MgCd3S2Te2 in R3m, (11-20) surface, 4.3 Å film by PBEsol => calculated band-gap energy 2.24 eV
r-BN in R3m, sheet, 4 layers by PBE0@PBE => calculated band-gap energy 6.08 eV; vs experiment: BN (R3m): optical gap 6.15 eV (film, 1 layer, 4 K, deep-UV reflectance contrast)
GaP, (110) thin film, about 8 Å thick, with Sb for the outermost P by HSE06 => calculated band-gap energy 0.71 eV
rock-salt BaTe, (1 1 0) surface, 12.5 Å film by revPBE+D3(BJ) => calculated band-gap energy 1.34 eV
Sb2Se3 in Pnma, freestanding sheet, 1 layer by LDA => calculated band-gap energy 0.77 eV; vs experiment: bulk Sb2Se3 (Pnma): band gap 1.2 eV (300 K)
wurtzite HgTe in P63mc, (10-10) surface, 16.0 Å film by HSE06 => calculated band-gap energy 0.78 eV; vs experiment: bulk HgTe (F-43m): band gap 0.0 eV (300 K)
ScCl3 in R-3, freestanding sheet, 3 layers by PBE+D3(BJ) => calculated band-gap energy 3.76 eV
CdZnSeS in I212121 by HSE06@PBE => calculated band-gap energy 2.10 eV; vs experiment: Cd0.5Zn0.5S0.5Se0.5 (wurtzite, P63mc): band gap 2.45 eV (film, 300 K, optical transmission)